Simulation summary

We ran PET-OMat-S (machine-learned potential) on MnFe5 in P-3m1 and found that its modulus of rigidity (Hill average) is 82.45 GPa, its polycrystalline Young's modulus (Hill) is 208.1 GPa, its elastic modulus C<sub>11</sub> is 272.6 GPa, its elastic modulus C<sub>12</sub> is 92.19 GPa, its elastic modulus C<sub>13</sub> is 73.52 GPa and its elastic modulus C<sub>33</sub> is 288.1 GPa. When a neutral missing tungsten atom in ordered W<sub>0.5</sub>Mo<sub>0.5</sub>O<sub>2</sub> in P-6m2 (24-atom cell, chemical potentials of the pure elements) is calculated with PBE+D3(BJ), the defect formation energy is 5.20 eV. When beta-PbLi is calculated with GGA-PBEsol, the cell volume per atom is 21.5 Å³ per atom. When it is measured, the volume is 21.84 Å³/atom (diffraction). We ran GGA-PBE on a neutral Ta-on-W antisite in TaW in Cmmm (32-atom cell) and found that its DOS within ~0.4 eV of E<sub>F</sub> is 0.761 states/eV per atom. We ran GGA-PBEsol on Cu<sub>3</sub>Ag<sub>2</sub>Ni(100) in C2/m (d<sub>slab</sub> = 4.0 Å) and found that its γ<sub>surf</sub> is 1.51 J/m2. When the (11-20) surface of InGaNAs in R3m (5.6 Å film) is calculated with PBE+D3(BJ), the theoretical band gap E<sub>g</sub> is 0.17 eV. We ran PBE+D3(BJ) on tellurium incorporated on the iodine sublattice (site 1 of 2) in β-bismuth monoiodide (1 out of 12) and found that its unit cell dimension a is 14.36 Å, its cell length b is 4.351 Å, its length of lattice vector c is 10.55 Å, its average distance from the dopant site to its 2 nearest neighbors is 2.958 Å and its per-atom volume change ΔV/V<sub>0</sub> is -1.679 %. When Bi<sub>5</sub>SbSe<sub>4</sub>Te<sub>5</sub> in P3m1 is calculated with PBE+D3(BJ), the elastic modulus C<sub>13</sub> is 26.69 GPa, the elastic modulus C<sub>33</sub> is 48.46 GPa, the elastic modulus C<sub>44</sub> is 32.96 GPa and the Poisson's ratio ν<sub>H</sub> in the Hill approximation is 0.244. When fcc titanium(110) (d<sub>slab</sub> = 8.6 Å) is calculated with GGA-PBE (remark: doubtful: it includes the strain energy of another functional's geometry), the γ<sub>surf</sub> is 1.85 J/m2. As measured, Ti (phase not stated) has a mean surface energy of 1.69 J/m² (solid-vapor, at the melting point). When the (100) surface of LaFeSi in P4/nmm (16.2 Å film) is calculated with PET-OMat-S (machine-learned potential), the γ<sub>surf</sub> is 1.20 J/m2. We ran GGA-PBE on a two-dimensional crystal of ordered MoSe<sub>1.5</sub>Te<sub>0.5</sub> in Pmc2<sub>1</sub> (2 monolayers) (remark: doubtful: it includes the strain energy of another functional's geometry) and found that its cleaving energy is -0.10 J/m2. We ran GGA-PBE on fluorine incorporated on the oxygen sublattice (next to 1 Ti) in Ti<sub>2</sub>PbBaO<sub>6</sub> in I4mm (1 out of 18) (remark: doubtful) and found that its net magnetic moment of the simulation cell (spin only) is 0.111 Bohr magnetons and its max. atomic spin moment m<sub>s</sub> is 0.044 Bohr magnetons. We ran MS2 on a neutral missing nitrogen atom (next to 1 Mg and 3 Sn) in magnesium tin nitride in R3m (28-atom cell, chemical potentials of the pure elements) and found that its defect formation energy is 1.83 eV. We ran HSE06@PBE on a two-dimensional crystal of Bi<sub>3</sub>SbTe<sub>6</sub> in Cm (1 ML) and found that its theoretical band gap E<sub>g</sub> is 1.37 eV. When Ga<sub>3</sub>PAsSb(11-20) in P3m1 (d<sub>slab</sub> = 8.1 Å) is calculated with GGA-PBEsol, the theoretical smallest direct gap is 1.204 eV. When GaZnNi<sub>2</sub>(110) in P4/mmm (d<sub>slab</sub> = 6.1 Å) is calculated with r²SCAN, the electron work function is 4.87 eV. We ran GGA-PBE on ReW<sub>4</sub> in C2/m and found that its cell volume per atom is 15.9 Å³ per atom. We ran MACE-MPA-0 (machine-learned potential) on ZrTiHf<sub>2</sub>O<sub>8</sub> in P-42m and found that its E<sub>form</sub> is -3.51 eV/atom. We ran PET-OMAD-S (machine-learned potential) on a neutral missing sulfur atom (site 1 of 4) in Zn<sub>6</sub>S<sub>4</sub>SeTe in P3m1 (36-atom cell, chemical potentials of the pure elements) and found that its defect formation energy is 3.88 eV. We ran r²SCAN on tungsten diarsenide(100) in C2/m (d<sub>slab</sub> = 4.0 Å) and found that its electron work function is 4.59 eV. When titanium arsenide(11-20) in P6<sub>3</sub>/mmc (d<sub>slab</sub> = 9.0 Å) is calculated with r²SCAN (remark: doubtful: it includes the strain energy of another functional's geometry), the γ<sub>surf</sub> is 1.51 J/m2. When the (10-10) surface of InGa5N6 in P31m (9.7 Å film) is calculated with GGA-PBEsol, the E<sub>vac</sub> − E<sub>VBM</sub> is 6.03 eV. We ran r²SCAN on Bi substituting for Hf in HfZr3N4 in Cmmm (1 in 4) and found that its DOS within ~0.4 eV of E<sub>F</sub> is 0.314 states/eV per atom. We ran GGA-PBEsol on a neutral Ge vacancy in alpha-quartz GeO2 in P3221 (27-atom cell) and found that its net magnetic moment of the simulation cell (spin only) is 4 Bohr magnetons. We ran GGA-PBEsol on TiGeO<sub>4</sub> in P2<sub>1</sub>/c and found that its average distance d<sub>avg</sub> from Ti to the 6 nearest atoms is 1.954 Å. We ran GGA-PBEsol on a neutral missing hafnium atom in ordered Hf<sub>0.5</sub>Zr<sub>0.5</sub>O<sub>2</sub> in P2<sub>1</sub>/m (24 atoms per supercell) and found that its average nearest-neighbor outward relaxation at the defect site is 0.224 Å and its largest host-atom relaxation distance is 0.285 Å. When ZB indium phosphide(110) (d<sub>slab</sub> = 16.6 Å) is calculated with HSE06@PBE, the electron affinity is 3.91 eV. When it is measured, the electron affinity is 4.4 eV ((110) face, derived from the photoelectric threshold). We ran GGA-PBE on a (001) film of Ta (about 10 Å thick, with W for the outermost Ta) and found that its average distance from each atom to its closest neighbor is 2.750 Å, its thickness t measured between outermost atomic centres is 7.654 Å and its nearest-neighbor distance between a substituted site and the rest of the film is 2.684 Å. When tellurium incorporated on the bromine sublattice in CdI2-type magnesium bromide (biaxial ε<sub>∥</sub> = -0.5% on (0001), doping level 1/18) is calculated with PBE+D3(BJ), the unit cell dimension a is 3.795 Å, the length of lattice vector c is 6.398 Å, the average distance from the dopant site to its 3 nearest neighbors is 2.885 Å and the per-atom volume change ΔV/V<sub>0</sub> is 1.774 %. When a neutral lithium interstitial defect in ordered Hf<sub>0.75</sub>Zr<sub>0.25</sub>O<sub>2</sub> in I-42m (24 atoms per supercell) is calculated with HSE06@PBE, the theoretical largest eigenvalue gap in the neighborhood of the Fermi level is 4.784 eV, the theoretical energy of the lowest unoccupied state relative to the highest occupied state is 0.786 eV, the net magnetic moment of the simulation cell (spin only) is 0.999 Bohr magnetons and the max. atomic spin moment m<sub>s</sub> is 0.160 Bohr magnetons. When bismuth incorporated on the tellurium sublattice (site 2 of 2) in ordered ZnS<sub>0.5</sub>Te<sub>0.5</sub> in P3m1 (1 out of 8) is calculated with GGA-PBEsol (remark: doubtful: the moment doesn't fit the electron count, so bands are partly filled on this k-mesh), the theoretical energy of the lowest unoccupied state relative to the highest occupied state is 0.000 eV. When cotunnite-type lead fluoride(001) (d<sub>slab</sub> = 7.6 Å) is calculated with HSE06@PBE, the theoretical smallest direct gap is 5.844 eV. Measurements on bulk PbF2 (Fm-3m) find a band gap of 5.84 eV (298 K, reflectance).